Calculated properties

| compound | space group | case | functional | result | expt. |
|---|---|---|---|---|---|
| Mo2CH | P6_3/mmc, #194 | no spin | r²SCAN | volume 9.7 Å³ per atom | - |
| V4C2N | P63/mmc | - | r²SCAN | density 5.98 g/cm³; cohesive energy 6.27 eV/atom; states at Fermi level 0.507 per eV per atom | - |
| sodium ferrite | Ima2, #46 | - | BEEF-vdW | magnetic moment 0.00 μB per atom | NaFeO2 (R-3m): saturation moment per atom = 1.25 μB (in a saturating field, pulsed-field magnetization to 25 T) |
| (POCl3)(Cl2) | P-1, #2 | - | r2SCAN+D4 | magnetic moment 0.00 μB per atom | - |